formula & space group & case & functional & remark & result & lab value \\
\hline
NiAs-type SnCu & - & - & PBEsol & without LO-TO splitting & top zone-centre optical mode 238 cm^-1 & - \\
nickeline (NiAs) & - & at p = 10 GPa & PBEsol & - & change in cell volume -5.561 % & - \\
TiVCN & P3m1, #156 & - & PET-OMat-S (machine-learned potential) & without LO-TO splitting & top zone-centre optical mode 727 cm^-1 & - \\
CuAu-ordered Ga0.5Al0.5N & P-4m2, #115 & +2.4% isotropic strain within the (001) plane & PBE & - & effective mass of electrons 0.25 m0 & - \\
ordered Zr0.5Ti0.5N & R-3m, #166 & - & r2SCAN & - & average volume per atom 10.8 A^3/atom & - \\
CuAu-ordered In0.5Ga0.5P & - & -1.5% isotropic strain within the (001) plane & HSE06@PBE & - & calculated VBM–CBM gap 1.84 eV & unstrained In0.5Ga0.5P (alloy, F-43m): band gap = 1.98 eV \\
rock-salt ZrB & - & - & TPSS & - & average volume per atom 14.7 A^3/atom & - \\
ZrTaCu2 intermetallic & P-6m2, #187 & - & PBEsol & - & electronic DOS in a window of about ±0.2 eV centered on the Fermi energy 0.631 states/eV per atom; Hill-averaged shear modulus G_H 40.43 GPa; aggregate Young's modulus Y (VRH) 110.5 GPa; elastic tensor component C11 186.2 GPa; elastic tensor component C12 131.5 GPa; elastic tensor component C13 92.67 GPa & - \\
B2 PdBe & Pm-3m, #221 & - & PBEsol & - & K_0 192 GPa & - \\
AlSb & F-43m & +3% uniaxial strain along [110] & PBEsol & - & average volume per atom 29.5 A^3/atom & unstrained AlSb (F-43m): volume = 28.86 Å³/atom (diffraction) \\
BP & Fmm2, #42 & - & rev-vdW-DF2 & - & density 2.102 g/cm³; average nearest-neighbor distance 1.854 Å; unit-cell parameter a 3.216 Å; length of lattice vector b 7.389 Å; unit cell dimension c 5.556 Å; ⟨d⟩ from the P site to its 3 NNs 1.854 Å & BP (cubic, F-43m): density = 2.97 g/cm³ (theoretical density) \\
tungsten ruthenium silicide WRuSi & F-43m, #216 & - & PBE & doubtful & electronic DOS in a window of about ±0.2 eV centered on the Fermi energy 0.080 states/eV per atom & - \\
ordered Sc0.5In0.5N & P4/mmm, #123 & -3% isotropic strain within the (001) plane & HSE06 & - & calculated min. direct gap 2.179 eV & - \\
half-Heusler ScNiSb & - & uniaxially strained by -1.2% along [001] & PET-OMat-S+D3(BJ) (machine-learned potential) & - & E_strain 1.596 meV atom⁻¹; stress along the uniaxial loading direction (positive for tension) -2.365 GPa & - \\
PtRhCu2 intermetallic & I-4m2, #119 & - & PBE & - & average volume per atom 13.6 A^3/atom & - \\
trigonal YOF & - & - & HSE06 & - & calculated min. direct gap 6.745 eV & band gap = 7.2 eV (powder) \\